Compound  Symmetry  Case  Functional  Remark  Calculated bandgap energy [eV]  lab value
WMo2S2Se4  Cm  (001) plane strained biaxially by -1.2%  GFN1-xTB (tight binding)  doubtful: it relaxed to a cell whose proportions differ from the given one's by over 8%  1.22  -
InGaZnO4  R3m  +3% biaxial strain in the (11-20) plane  DSH  -  3.70  unstrained InGaZnO4 (R-3m): band gap = 3.5 eV (single crystal)
Ba3Sc2Bi4  C2/m  (100) plane strained biaxially by -1.5%  GW (G0W0 from PBE)  -  1.02  -
Sr2HFBr2  P-4m2  on the lattice of Ba2HFBr2  HSE06 hybrid DFT  -  5.09  -
CaB6  Pm-3m  cell parameters taken from BaB6  DFT-LDA  -  0.00  unstrained CaB6 (Pm-3m): band gap = 1.0 eV (at X point, approximate, ARPES)
ZnSnBi2  Pmmn  ε_[001] = -2%, uniaxial  HSE06 hybrid DFT  -  0.00  -
Ir7RhNi2  P3m1  -  WC  -  0.00  -
Zn2SiO4 phase II  -  ε_[001] = -1%, uniaxial  TPSS  -  2.91  unstrained Zn2SiO4 (willemite, R-3): band gap = 5.4 eV
C6H10O3  P3_2  at 6 GPa  DD-r2SCANH  -  8.22  -
Al7P2Bi3Sb2  Cm  -  HSE06 hybrid DFT  -  0.74  -
Pd2Te3  R-3  -  r2SCAN meta-GGA  -  0.00  -
CsSe3  P-1  -  DFT-LDA  -  0.92  -
Cu4Hg2SnGeTe8  Amm2  -  HSE06 hybrid DFT  -  0.23  -
C18H10S4  P-1  at 2 GPa  HSE06+D3  -  1.47  -
C6H4N2O  P2_1/c  -  HSE06+D3  -  3.47  -
Ti8Rh  I4/mmm  -  HSE06 hybrid DFT  -  0.00  -
Ti6IrPt  Pm-3  -  DFT (PBEsol)  -  0.00  -
Ba2TaO4  I4/mmm  +0.8% uniaxial strain along [001]  HSE12s  -  0.00  -
V2PdAu  P4/mmm  cell parameters taken from V2PdCu  r2SCAN+SOC  -  0.00  -
Mn  P63/mmc  at 5 GPa  optB88-vdW  -  0.00  Mn (P4132) at ambient pressure: band gap = 0 eV (a metal, no gap)
C6H12Se2  P-1  at 1.5 GPa  M08-HX  -  5.04  -
CsCaI3  Cmcm  -  r2SCAN meta-GGA  -  3.97  -
ordered GaSe0.75S0.25  Pm  -  r2SCAN+D3(BJ)  -  1.59  -
WSSe  P3m1  P3m1 ordered phase, 20% dissimilar pairs  DD-RSH-CAM  -  1.36  WSSe (R3m): optical gap = 1.84 eV (film, 1 layer, photoluminescence band centre)